Benchmark for Ho2Sb5 (P21/m)

### Volume
| source | value | notes |
|---|---|---|
| r2SCAN+rVV10 | 27.75 Å³/atom | calculated |
| lab | 27.37 Å³/atom | diffraction |